r²SCAN gives CuN₃ (I4₁/amd, no. 141) a theoretical Kane energy EP of the lowest direct interband transition of 0.82 eV.

LDA predicts that BaP₂O₅F₂ (C2, no. 5) has a net spin moment of 0.0 μB/atom.

GGA-PBE gives Fe₂RhGe (F-43m, no. 216) a ΔHf of -0.2 eV atom⁻¹.

HSE06 predicts that CaAlGeH (P3m1, no. 156) has a volume of 18 Å3/atom.

r²SCAN gives TaSe₄ (Cccm, no. 66) a ΔHf of -0.5 eV atom⁻¹.

the Bethe-Salpeter equation (on r2SCAN's bands) gives Nb₂OCl₇ (Fmm2, no. 42) an Eb^BSE (lowest singlet exciton) of 1.855 eV, an energy offset ΔE of the lowest optically bright exciton from the lowest singlet state of 1322 meV, a total oscillator strength of the lowest bright exciton of 0.12 per nm³, an oscillator strength f of the lowest-energy bright exciton, maximized over light polarization of 0.3 per nm³ and an exciton singlet–triplet splitting of 415.1 meV.

r2SCAN+rVV10 gives Zr₂OsPtSb₂ (P-4m2, no. 115) a m*_DOS,e of 2.33 m_e, a minimum directional electron effective mass of 0.74 m_e, a largest principal value of the conduction-band effective mass tensor of 1.40 m_e, an energy separation to the next conduction band at the CBM of 0.29 eV, a hole DOS mass of 0.84 m_e and a minimum eigenvalue of the hole effective-mass tensor of 0.43 m_e.

r²SCAN predicts that NiCu₄Zn (Cmmm, no. 65) has a volume of 12 Å3/atom.

r²SCAN gives CaRu₂As₂ (I4/mmm, no. 139) an electrical resistivity of a square nanowire 8 nm wide at room temperature (r2SCAN) of 31.6 μΩ·cm.

PBEsol, for the best-conducting or the mean polarisation gives CaZnGa (P-6m2) (wavelength: 633, thickness: 10) a lowest plasmon excitation energy (polarization-averaged or polarized along the best-conducting direction) of 12.03 eV.

r2SCAN+rVV10 predicts that Na5Bi4 (Immm) has a transparency bandwidth above the lowest plasmon energy of 0.00 eV, a spectral bandwidth of optical hyperbolicity of 2.19 eV, a chroma C* of 2, a CIELAB lightness of 85, a red–green coordinate a* of -1 and a CIELAB yellow-blue coordinate b* of -1.

PBEsol with the coupling to phonons gives Cu3Au-type Zr₃In a Sommerfeld coefficient of 8.32 mJ/(mol K²).

r²SCAN gives Ti₂Ag₂In (I4/mmm, no. 139) a ΔHf of -0.1 eV atom⁻¹.

When LaAu2Si2 (I4/mmm) is measured, the volume is 19.15 Å³/atom (diffraction). r2SCAN+rVV10 predicts that LaAu₂Si₂ (I4/mmm, no. 139) has a volume of 19 Å3/atom.

r²SCAN gives CaRhH (P4/mmm, no. 123) a volume of 14 Å3/atom.

PBEsol, at 300 K with vibrations gives Zr₂B₂C (R-3m, no. 166) a PBEsol volume at room temperature including vibrational effects of 11.25 Å3/atom.